Compound; Space group; System; Method; Remark; Result; expt.
YTaO4; I-4m2; -; DFT-PBEsol; -; "theoretical largest eigenvalue gap in the neighborhood of the Fermi level 2.529 eV; theoretical gap between the highest occupied and lowest unoccupied levels 2.529 eV"; YTaO4 (phase not stated): optical gap = 5.0 eV (luminescence excitation spectrum)
Ge3SSeTe; Cm, No. 8; neutral Ge-on-Se antisite defect (Ge_Se), 24-atom host supercell, chemical potentials taken from the elemental phases; DFT-PBE; doubtful: it includes the strain energy of another functional's geometry; defect formation energy 1.47 eV; -
MgZnSi2O6; R3, No. 146; -; MS2; doubtful: it includes the strain energy of another functional's geometry; formation energy from the elements -2.42 eV atom⁻¹; -
Pt4Pd; C2/m, No. 12; (001) biaxial strain ε = +0.5% (a {311} plane of the underlying cubic structure); DFT-PBEsol; -; "lattice parameter a 9.217 Å; cell length b 2.777 Å; c-axis length 6.751 Å"; -
BeZn2S2Se; P3m1; (11-20) surface, 3.7 Å film; HSE06@PBE; -; CBM depth below vacuum 2.70 eV; -
rutile VO2; P42/mnm; -; DFT-r2SCAN; -; N(E) within ~0.4 eV of EF 0.725 states/eV per atom; -
wurtzite HgTe; P63mc; (10-10) surface, 4.0 Å film; DFT-PBE; -; ionization energy 4.96 eV; HgTe (F-43m): ionisation energy = 5.5 eV (photoelectric threshold)
InGa2SbAs2; P3m1; neutral Ga-on-As antisite (next to 3 Ga and 1 In), 24-atom cell, from the pure elements; MACE-MPA-0 (machine-learned potential); -; defect formation energy 0.86 eV; -
GeSiO4; P-421m, No. 113; -; DFT-PBE; doubtful: it includes the strain energy of another functional's geometry; formation energy from the elements -1.94 eV atom⁻¹; -
In5GaSbAs5; Cm; -; SevenNet-l3i5+D3(BJ) (machine-learned potential); -; V/N 28.5 Å³ per atom; -
YInN2; P4/mmm, No. 123; neutral native In interstitial (In_i), supercell size: 32 atoms; rev-vdW-DF2; -; N(E) within ~0.4 eV of EF 0.116 states/eV per atom; -
(001)-oriented Zr3CN2 surface; I4/mmm, No. 139; film thickness 20.9 Å; DFT-PBE; -; WF 2.42 eV; -
LiI; P63mc; (10-10) surface, 15.8 Å film; DFT-PBE; -; E_surf 0.11 J m⁻²; -
wurtzite MgO; -; neutral O vacancy (V_O), supercell of 36 atoms, under magnesium-rich conditions; DFT-r2SCAN; doubtful: it includes the strain energy of another functional's geometry; defect formation energy 0.96 eV; -
Mo3S4Te2; Cm; sheet, 1 layer; PBE+D3(BJ); -; "⟨dNN⟩ 2.470 Å; thickness between the outermost atoms 3.551 Å; lattice parameter a 3.269 Å; cell length b 16.86 Å"; -
TiPBr; P3m1, No. 156; neutral Ti-on-P antisite defect (Ti_P), supercell size: 27 atoms; PBE+D3(BJ); -; "average outward displacement of the defect's nearest neighbors 0.181 Å; maximum host-atom displacement Δr_max 0.218 Å"; -
TaTiSe4; P-6m2; neutral Se vacancy (next to 3 Ta), 24-atom cell, from the pure elements; PET-OMat-S (machine-learned potential); doubtful: it includes the strain energy of another functional's geometry; defect formation energy 2.51 eV; -
CdSnO3; C2/m, No. 12; neutral Sn vacancy (V_Sn), supercell size: 30 atoms; DFT-PBE; -; "total magnetic moment per cell 4 μ_B; largest single-site spin moment (m_max) 0.581 μ_B"; -
zinc-blende CdO; -; -; DFT-PBEsol; -; "lattice parameter a 5.048 Å; theoretical density 6.631 g/cm3; ⟨dNN⟩ 2.186 Å; shortest nearest-neighbor distance 2.186 Å"; CdO (Fm-3m): density = 8.238 g/cm³
wurtzite InN; P63mc; (10-10) surface, 12.2 Å film; DFT (LDA); -; E_surf 1.53 J m⁻²; -
SnPbS2; P4/mmm, No. 123; -; DFT-PBE; doubtful: the cell and its end members may not have kept one structure; ΔE_mix vs. Fm-3m PbS and Fm-3m SnS 7.145 meV/atom; -
Rb2N2O3SeS2; Pm, No. 6; -; DFT (LDA); doubtful: it includes the strain energy of another functional's geometry; ΔE_mix vs. Pm Rb2N2O3S3 and Pm Rb2N2O3Se3 15.55 meV/atom; -
Pb2SSe; P4/mmm; (110) surface, 12.0 Å film; DFT-r2SCAN; -; "⟨dNN⟩ 2.772 Å; vertical distance between the film's topmost and bottommost nuclei 9.118 Å; shortest nearest-neighbor distance 2.697 Å"; -
WMoSi4; C2/m; -; DFT-PBEsol; -; formation energy from the elements -0.53 eV atom⁻¹; -
(100)-oriented WMo surface; Cmmm, No. 65; film thickness 9.5 Å; rev-vdW-DF2; doubtful: it includes the strain energy of another functional's geometry; E_surf 3.91 J m⁻²; -
(010)-oriented SnGeO4 surface; Cmmm, No. 65; film thickness 6.6 Å; DFT-PBEsol; -; CBM depth below vacuum 6.38 eV; -
rock-salt AgBr; Fm-3m, No. 225; -; DFT (LDA); -; theoretical energy gap 0.32 eV; band gap = 2.68 eV
β-FeB; Pnma; -; DFT-PBEsol; -; "lattice parameter a 5.351 Å; cell length b 2.941 Å; c-axis length 3.969 Å; theoretical density 7.088 g/cm3; ⟨dNN⟩ 1.958 Å; shortest nearest-neighbor distance 1.792 Å"; a = 5.501, b = 2.948, c = 4.06 Å (powder X-ray diffraction, on the paper's own axes), density = 6.73 g/cm³ (orthorhombic, theoretical density)
δ′-NbN; -; -; DFT-PBE; -; "lattice parameter a 2.982 Å; c-axis length 5.567 Å; theoretical density 8.285 g/cm3; ⟨dNN⟩ 2.214 Å; shortest nearest-neighbor distance 2.214 Å"; "a = 2.968, c = 5.535 Å (δ', anti-NiAs type, nominal formula, NbNx); NbN (fcc, Fm-3m): density = 8.41 g/cm³ (from lattice parameter)"
(100)-oriented HfZrO4 surface; I-4m2, No. 119; film thickness 8.0 Å; DFT-PBEsol; -; ionization energy 6.76 eV; -
(100)-oriented TiO2-B surface; -; film thickness 11.7 Å; DFT-PBEsol; -; CBM depth below vacuum 4.70 eV; TiO2 (phase not stated): electron affinity = 4.1 eV
Ti2ZrCN2; I4mm; -; DFT-r2SCAN; -; N(E) within ~0.2 eV of EF 0.327 states/eV per atom; -